Calculated properties

Task: estimate the LDA result for Pt₅NiGe₂Si₂ (Cm, monoclinic) (-3% biaxial strain in the (001) plane) (remark: doubtful).
Answer: E_strain 24.66 meV/atom

Task: estimate the HSE06@PBE result for B₆N₅P (P6̄2m, hexagonal).
Answer: calculated Eg (direct) 1.871 eV

Q: What does RPBE give for rock-salt HfN (Fm-3m)?
A: The volume per atom is 11.9 Å³/atom.
In the lab, it shows a volume of 11.53 Å³/atom (diffraction).

Q: What does PBE give for HgSnAsBi (R3m) (at 4 GPa)?
A: The ΔV/V0 is -8.537 %.

Q: What does MACE-MPA-0 (machine-learned potential) give for Ti2CrCN2 (P3m1)?
A: The arithmetic mean of the Voigt and Reuss shear moduli is 158.5 GPa, the isotropic Young's modulus in the Voigt–Reuss–Hill (VRH) scheme is 394.9 GPa, the second-order elastic constant C11 is 472.9 GPa, the second-order elastic constant C12 is 155.8 GPa, the second-order elastic constant C13 is 156.6 GPa and the second-order elastic constant C33 is 445.0 GPa.

Task: estimate the LDA result for rock-salt SnTe (Fm-3m) (remark: doubtful: it includes the strain energy of another functional's geometry).
Answer: energy difference ΔE with respect to the Cmcm phase -41.95 meV/atom

Task: estimate the PBE+D3 result for BaCaMg₄P₄ (P2/m, monoclinic).
Answer: calculated Eg (direct) 1.329 eV

Task: estimate the HSE06@PBE result for Ga₂SeS (Pmn2₁, orthorhombic).
Answer: calculated Eg (direct) 2.239 eV